Simulation summary

Mg2Ir5CoB2 (space group P4/mbm); GGA-PBE; volume per atom: 13.0 Å^3/atom
ordered PdTe0.5Se1.5 (space group #4); GGA-PBEsol; unit cell dimension a: 6.266 Å; lattice parameter b: 6.255 Å; lattice parameter c: 6.281 Å; volumetric mass density: 7.790 g/cc; average distance from each atom to its closest neighbor: 2.559 Å; angle between the a and c axes of the conventional cell: 91.08 degrees
Ag3Sb (space group #25), -2% uniaxial strain along [001]; optB88-vdW; density of states within about 0.2 eV of the Fermi energy: 0.317 states/eV per atom; mean carrier speed at the Fermi energy: 8.983 10⁵ m/s; elastic strain energy: 0.668 meV atom⁻¹; uniaxial tensile stress (negative in compression): -0.601 GPa
VAsBr, sheet, +3% biaxial strain in its plane; GGA-PBEsol (remark: doubtful); electron work function: 4.20 eV
LaFe2P2 (space group #139); r²SCAN; density of states within about 0.2 eV of the Fermi energy: 0.691 states/eV per atom
Na4FeGaO5 (space group #63); PBE+U; net spin moment: 0.00 Bohr magnetons per atom
ordered Ga0.5Al0.5P (space group #160); GGA-PBE (remark: without LO-TO splitting); highest-frequency Γ mode without LO–TO splitting: 444 1/cm
KInSe2 (space group #122); MACE-MPA-0 (machine-learned potential); volume per atom: 34.3 Å^3/atom; vs lab value: KInSe2 (C2/c): volume = 31.17 Å³/atom (diffraction)
Fe3Ni3C2 (space group #5); revPBE; net spin moment: 0.78 Bohr magnetons per atom
Sr2PbTiO6 (space group #87); GGA-PBEsol; low-frequency dielectric constant: 42.9
Ag2PbO2 (space group #15), -1.5% biaxial strain in the (001) plane; GGA-PBE; first-shell Pb bond distance (max.): 2.485 Å; lattice strain Δd/d0 of the (001) planes: 1.439 %
BiTe (space group #225); GGA-PBEsol; volume per atom: 32.6 Å^3/atom; vs lab value: volume = 33.85 Å³/atom (diffraction)
ordered MnS0.5Te0.5 (space group #156); SCAN; theoretical smallest direct gap: 0.943 eV
3R-WS2 (space group #160); GW (G0W0 from PBE); theoretical Eg: 1.28 eV; vs lab value: optical gap = 2.07 eV (3R)
SiC (space group #156); GGA-PBE; volume per atom: 10.5 Å^3/atom; vs lab value: SiC (R3m): volume = 10.35 Å³/atom (diffraction)
AlB3P4 (space group #44); r2SCAN+D3(BJ) (remark: doubtful); hole effective mass (harmonic mean over directions): 0.447 m_0
HfZrO4 (space group R-3m); vdW-DF-cx; energy relative to the I41/a phase: 23.50 meV atom⁻¹
Ge2Si (space group #12), +1% biaxial strain in the (001) plane; Tersoff (force field); elastic strain energy: 2.275 meV atom⁻¹; average in-plane stress (tensile positive): 1.655 GPa
Cd3Ti (space group Fm-3m), at 8 GPa; optB88-vdW; mean carrier speed at the Fermi energy: 2.858 10⁵ m/s
SnSi2Ge3 (space group #21), -1% biaxial strain in the (001) plane; GFN1-xTB (tight binding); volume per atom: 24.2 Å^3/atom
Al3NPAs (space group #156); DFT-LDA; C44: 40.47 GPa; ν_VRH: 0.309; HV (empirical estimate): 6.370 GPa; longitudinal sound speed in the polycrystalline material: 6.861 km/s; polycrystalline transverse sound velocity: 3.606 km/s; elastic-constant Debye temperature TD: 465.7 K
Ba3ZrSn2O9 (space group #164); r²SCAN; electron effective mass m*: 0.35 m_0
CdZn2Se3 (space group #156); DFT-LDA; bulk elastic modulus: 65 GPa
ZnSiP2 (space group #156); GGA-PBEsol; density of states within about 0.2 eV of the Fermi energy: 0.233 states/eV per atom; mean carrier speed at the Fermi energy: 3.813 10⁵ m/s
ordered Ga0.5Al0.5As (space group #8); GGA-PBE; volumetric mass density: 4.337 g/cc; average distance from each atom to its closest neighbor: 2.480 Å; unit cell dimension a: 21.01 Å; lattice parameter b: 4.050 Å; lattice parameter c: 6.658 Å; angle between the a and c axes of the conventional cell: 90.00 degrees
WMoO6 (space group P4cc), +1% biaxial strain in the (110) plane; GGA-PBEsol; elastic strain energy: 1.690 meV atom⁻¹; average in-plane stress (tensile positive): 1.923 GPa
CdZnGe4O10 (space group #38); HSE; theoretical smallest direct gap: 2.985 eV
ordered Sn0.125Si0.875 (space group #160), +2% biaxial strain in the (0001) plane; PET-OMAD-S (machine-learned potential); elastic strain energy: 8.588 meV atom⁻¹; average in-plane stress (tensile positive): 3.112 GPa
VSSe (space group #187), on the lattice of MoSSe; DFT-LDA; density of states within about 0.2 eV of the Fermi energy: 0.839 states/eV per atom; electron spin polarization in an energy window around EF: -10.33 %; max. atomic spin moment ms: 0.506 μ_B
fluoroperovskite TlCaF3; DFT-LDA; ν_VRH: 0.323; longitudinal sound speed in the polycrystalline material: 4.153 km/s; polycrystalline transverse sound velocity: 2.123 km/s; elastic-constant Debye temperature TD: 278.6 K
HfZrC2O8 (space group #119), at 1.5 GPa; GGA-PBEsol; unit cell dimension a: 6.367 Å; lattice parameter c: 5.433 Å; volumetric mass density: 6.359 g/cc; average distance from each atom to its closest neighbor: 1.520 Å
post-perovskite Ga2O3; DFT-LDA (remark: doubtful: it includes the strain energy of another functional's geometry); ΔHf: -1.95 eV atom⁻¹; vs lab value: Ga2O3 (C2/m): formation enthalpy = -1083.5 kJ/mol (298 K)